DFT results

crystal & symmetry & case & functional & remark & result & measured \\
\hline
LiNbO3-type ZnGeO₃ & - & at 1.5 GPa & DFT-HSE06 & - & calculated Eg (direct) 3.781 eV; mh* (harmonic average over directions) 2.753 mₑ & - \\
C22Cl14 & C2/m & - & ωB97X & - & calculated Eg (direct) 6.690 eV & - \\
SnI₄ & I4̄2m & - & PBEsol+D3(BJ) & - & calculated Eg (direct) 1.204 eV & SnI4 (Pa-3): optical gap 2.6 eV (film, UV-vis absorption) \\
C10H10F6ClN2P & C2/m & - & DD-RSH-CAM & doubtful: the cell may not be fully relaxed & calculated Eg (direct) 7.662 eV & - \\
As₂O₃ & R3m & - & rev-vdW-DF2 & doubtful: it relaxed to a cell whose proportions differ from the given one's by over 8% & calculated Eg (direct) 2.488 eV & As2O3 (monoclinic, P21/c): band gap 4.0 eV \\
ZrSnSe₂S₂ & P4̄ & at 4.5 GPa & DFT-PBEsol & - & calculated Eg (direct) 0.708 eV & - \\
Bi3SbSeTe5 & Pm & - & HSE06+D3 & - & calculated Eg (direct) 0.584 eV & - \\
NaBaHgSb & F-43m & - & DFT-HSE06 & - & calculated Eg (direct) 1.343 eV; Hill-averaged shear modulus GH 10.70 GPa; isotropic Young's modulus in the Voigt–Reuss–Hill (VRH) scheme 28.27 GPa; elastic tensor component C11 47.46 GPa; elastic tensor component C12 15.59 GPa; elastic tensor component C44 8.16 GPa & - \\
alpha-N & Pa-3 & -3.6% uniaxial strain along [110] & HSE06+D3(BJ) & - & calculated Eg (direct) 9.369 eV & N2 (Pa-3): optical gap 8.5 eV (film, 6 K, VUV absorption) \\
LiAgSr₂Te₂F₂ & P4̄m2 & - & DFT-HSE06 & - & calculated Eg (direct) 2.806 eV & - \\
wolframite-type InNbO₄ & - & ε_[100] = -0.8%, uniaxial & DFT-HSE06 & - & calculated Eg (direct) 4.942 eV & - \\
rutile GeO₂ & P4₂/mnm & - & GW (G0W0 from PBE) & - & calculated Eg (direct) 3.630 eV & band gap 4.68 eV (rutile, 10 K, optical absorption) \\
CuNCO & Cm & - & DFT-PBEsol & - & calculated Eg (direct) 2.668 eV & - \\
CsKGe₂Sb₂ & P3m1 & - & SCAN0 & - & calculated Eg (direct) 1.270 eV; median optical transition energy 4.088 eV & - \\
Ca₂BiI & P3m1 & - & GW (G0W0 from PBE) & - & calculated Eg (direct) 2.165 eV & - \\
BaCu₂TiS₄ & I222 & at 3 GPa & GW (G0W0 from r2SCAN) & - & calculated Eg (direct) 1.393 eV & - \\